Computed values

| crystal | space group | system | functional | average volume per atom [A^3/atom] | observed |
|---|---|---|---|---|---|
| Ca2Zn2SeS3 | C2 | - | BEEF-vdW | 24 | - |
| MgBeGe2P4 | I-4, No. 82 | - | PET-OMAD-S (machine-learned potential) | 20 | - |
| In4BiSb3 | I4mm, No. 107 | - | LDA | 27 | - |
| Sc2O2Se | P-3m1 | -2% uniaxial strain along [0001] | HSE06 | 14 | - |
| SiSe2 | I-42d, No. 122 | +1.2% biaxial strain in the (001) plane | PET-OMat-S (machine-learned potential) | 28 | unstrained SiSe2 (Ibam): volume = 28.28 Å³/atom (diffraction) |
| MgSnO3 | Amm2 | - | r2SCAN | 17 | - |
| BaMg2As2 | C2/m, No. 12 | - | WC | 27 | - |
| wurtzite CdS | - | +1% biaxial strain in the (11-20) plane | LDA | 24 | unstrained CdS (P63mc): volume = 25.12 Å³/atom (diffraction) |
| AgAlSnSe4 | I-4, No. 82 | - | MACE-MPA-0 (machine-learned potential) | 28 | - |
| Ta4Rh3Au | I4/mmm, No. 139 | - | PET-OMat-S (machine-learned potential) | 16 | - |
| Sb2Te2Se | P21/m | - | MS1 | 31 | Sb2Te2Se (R-3m): volume = 30.32 Å³/atom (302 K, diffraction) |
| SrPdH6 | R-3m, No. 166 | -2.25% uniaxial strain along [0001] | WC | 10 | - |